{"compound": "Sb10Te3", "space_group": "R-3m", "method": "vdW-DF-C09", "volume [Å³ per atom]": 31.5, "measured": "volume = 30.84 Å³/atom (293 K, diffraction)"}
{"compound": "PtNiCu2", "space_group": "C2/m", "method": "EAM (force field)", "volume [Å³ per atom]": 11.7}
{"compound": "CaMg2Bi2", "space_group": "P-3m1", "system": "+1% biaxial strain in the (0001) plane", "method": "DFT-PBEsol", "hole mass (harmonic mean over directions) [m_e]": 0.077, "energy relative to the unstrained cell [meV/atom]": 1.475, "mean in-plane stress, positive in tension [GPa]": 0.811, "measured": "unstrained CaMg2Bi2 (P-3m1): hole mass = 0.46 m_e (single crystal, density-of-states mass from room-temperature Seebeck and Hall data)"}
{"compound": "Zr4GeSi7", "space_group": "C2", "method": "DFT-PBEsol", "density of states within about 0.4 eV of the Fermi level [states/eV per atom]": 0.334}
{"compound": "Au2P3", "space_group": "C2/m", "method": "DFT-PBE", "remark": "doubtful: it includes the strain energy of another functional's geometry", "formation energy [eV per atom]": -0.14, "measured": "formation enthalpy = -24.1 kcal/mol (single crystal, 298 K)"}
{"compound": "InAs", "system": "+1.5% biaxial strain in the (110) plane", "method": "PBEsol+D3(BJ)-ATM", "remark": "without LO-TO splitting", "highest zone-center phonon frequency [cm⁻¹]": 213, "measured": "unstrained InAs (zinc blende, F-43m): highest zone-centre phonon = 218.7 cm⁻¹ (300 K, micro-Raman backscattering)"}
{"compound": "SnPbPCl", "space_group": "R3m", "method": "DFT-PBEsol", "volume [Å³ per atom]": 26.1}
{"compound": "wurtzite ZnSe", "method": "DFT-PBEsol", "mean electron effective mass [electron masses]": 0.09, "measured": "ZnSe (F-43m): electron mass = 0.16 m_e (zone-centre band edge, estimated for 0 K)"}
{"compound": "VCr2Te4", "space_group": "C2/m", "system": "-1% biaxial strain in the (001) plane", "method": "DFT-PBEsol", "volume [Å³ per atom]": 22.0}
{"compound": "Sn3SiC4", "space_group": "P-43m", "system": "+1.6% biaxial strain in the (001) plane", "method": "DFT (LDA)", "density [g/cm³]": 6.295, "mean distance to the nearest neighbour [Å]": 2.015, "shortest distance from Sn to its first shell of neighbours [Å]": 2.163, "longest distance from Sn to its first shell of neighbours [Å]": 2.167, "strain normal to the (001) plane [%]": -1.477}
{"compound": "TiNaAs", "space_group": "P4/nmm", "method": "revPBE", "volume [Å³ per atom]": 21.9}
{"compound": "GaAlIn2S6", "space_group": "R3", "method": "MACE-MPA-0 (machine-learned potential)", "elastic constant C44 [GPa]": 18.80, "Poisson's ratio (Hill average)": 0.359, "longitudinal speed of sound in a polycrystal [km/s]": 5.162, "transverse speed of sound in a polycrystal [km/s]": 2.421, "elastic Debye temperature [K]": 297.1}
{"compound": "B2 ZnAu", "method": "AM05", "density of states within about 0.4 eV of the Fermi level [states/eV per atom]": 0.241}
{"compound": "Hf2TiS3Se3", "system": "sheet", "method": "SCAN", "theoretical smallest direct gap [eV]": 0.990}
{"compound": "Fe4ZnCaO8", "space_group": "R3m", "method": "rigid-ion Morse (force field)", "lowest optical phonon at the zone centre (negative if imaginary) [cm⁻¹]": 148.5}
{"compound": "Ni2CoPtGe2Si2", "space_group": "Pm", "method": "DFT (LDA)", "density of states within about 0.2 eV of the Fermi level [states/eV per atom]": 0.297}
{"compound": "CrSe2", "space_group": "P-3m1", "system": "-1.5% biaxial strain in the (0001) plane", "method": "rev-vdW-DF2", "theoretical band gap [eV]": 0.00, "measured": "CrSe2 (1H (trigonal prismatic) monolayer, P63/mmc): band gap = 0.75 eV (monolayer, film, nanostructure, scanning tunneling spectroscopy)"}
{"compound": "monoclinic HfO2", "space_group": "P21/c", "system": "-0.5% biaxial strain in the (100) plane", "method": "DFT-PBEsol", "energy relative to the unstrained cell [meV/atom]": 0.692, "mean in-plane stress, positive in tension [GPa]": -2.007}
{"compound": "AlInYN3", "space_group": "Imm2", "system": "at 16 GPa", "method": "HSE06@PBE", "theoretical smallest direct gap [eV]": 2.928}
{"compound": "ZrN", "space_group": "P63/mmc", "system": "+1.5% biaxial strain in the (0001) plane", "method": "DFT-r2SCAN", "volume [Å³ per atom]": 12.4, "measured": "unstrained ZrN (Fm-3m): volume = 11.99 Å³/atom (diffraction)"}
{"compound": "InScYN3", "space_group": "P3m1", "system": "-1.6% biaxial strain in the (11-20) plane", "method": "DFT-PBEsol", "strain normal to the (11-20) plane [%]": 1.005}
{"compound": "ZrHfGe2O8", "space_group": "I-4", "system": "-1% uniaxial strain along [110]", "method": "DFT-PBE", "theoretical band gap [eV]": 3.91}
{"compound": "Cd3GaC", "space_group": "Pm-3m", "method": "DFT-r2SCAN", "density of states within about 0.2 eV of the Fermi level [states/eV per atom]": 0.351, "shear modulus (Hill average) [GPa]": 13.43, "Young's modulus (Hill average) [GPa]": 37.77, "elastic constant C11 [GPa]": 84.49, "elastic constant C12 [GPa]": 58.22, "elastic constant C44 [GPa]": 13.63}
{"compound": "InBAl2P4", "space_group": "Pm", "method": "DFT-r2SCAN", "theoretical smallest direct gap [eV]": 0.990}